DFT results

PBEsol+U predicts that rock-salt PbTe [#225] has a calculated band gap of 0.75 eV. Measurements on it find a band gap of 0.3 eV (rock-salt).
DFT-PBEsol predicts that AlH3 [#58] (-1% uniaxial deformation along [100]) has a calculated band gap of 3.05 eV. As measured, unstrained AlH3 (R-3c) has an optical gap of 3.72 eV (powder, UV-vis diffuse reflectance absorption edge).
HSE03 predicts that RhTa3O8 [#10] has a calculated band gap of 0.00 eV.
DFT (LDA) predicts that V6CN5 [#10] ((001) in-plane biaxial strain of +1%) has a calculated band gap of 0.00 eV.
mBJ predicts that Al2NP [#160] (+1% uniaxial deformation along [1-100]) has a calculated band gap of 0.35 eV.
HSE06@PBE predicts that Pb4PtO6 [#167] has a calculated band gap of 1.33 eV.
DFT-PBEsol gives Fe3NiB4 [Imm2] (-3% uniaxial strain along [001], other dimensions held) a calculated band gap of 0.00 eV.
SCAN gives PbS2 [#140] ((100) in-plane biaxial strain of +0.5%) a calculated band gap of 0.29 eV.
DFT-HSE06 gives Cs3CuO [#194] (-0.5% uniaxial deformation along [1-100]) a calculated band gap of 2.43 eV.
optB86b-vdW predicts that beta-GaS [#194] has a calculated band gap of 1.53 eV. Experiment gives GaS (P63/mmc) a band gap of 2.53 eV.
HSE06@PBE predicts that SnSSe [#12] (-2.25% uniaxial deformation along [010]) has a calculated band gap of 1.31 eV. As measured, SnSSe (alloy, P-3m1) has a band gap of 1.59 eV (nanostructure, diffuse reflectance).
DFT-HSE06 gives 4H-Ge ((10-10) in-plane biaxial strain of +2.25%) a calculated band gap of 0.17 eV.
GW (G0W0@PBE) gives tetragonal NaAlH4 ((001) in-plane biaxial strain of -4.5%) a calculated band gap of 6.78 eV.
DFT-PBEsol gives α-Ga2O3 [R-3c] (at 15 GPa) a calculated band gap of 3.34 eV. When Ga2O3 (α, corundum, R-3c) at ambient pressure is measured, the band gap is 5.1 eV.
PBE+D3(BJ) gives Ag3CuI4 [#215] (+2.4% biaxial (110) strain at constant perpendicular cell length) a calculated band gap of 1.02 eV.
GFN1-xTB (tight binding) gives BN [Fmm2] (-1.2% uniaxial strain along [100]) a calculated band gap of 3.81 eV. Experimentally, unstrained BN (hexagonal (α-BN), P63/mmc) has a band gap of 6.0 eV (approximate).
DFT-PBE predicts that KBa4Sb3O [I4/mcm] has a calculated band gap of 1.02 eV.
HSE06@PBE gives Ga3PAsSb [Imm2] (-1.2% uniaxial strain along [001]) a calculated band gap of 1.04 eV.
DFT-PBE predicts that Mg2CuO3 [#71] (+0.8% uniaxial deformation along [010]) has a calculated band gap of 0.00 eV.
LAK gives BaZnAsF [#129] (lattice parameters set to BaZnPF values) a calculated band gap of 0.90 eV.
mBJ predicts that YInBN3 [#107] has a calculated band gap of 0.79 eV.
PBE+D3(BJ) gives ordered InTe0.25Se0.25S0.5 [#6] a calculated band gap of 0.53 eV.
DFT-r2SCAN gives Ca2NCl [#166] a calculated band gap of 2.67 eV.
DFT (LDA) gives spinel MgGa2O4 [#227] ((001) in-plane biaxial strain of -3%) a calculated band gap of 3.34 eV.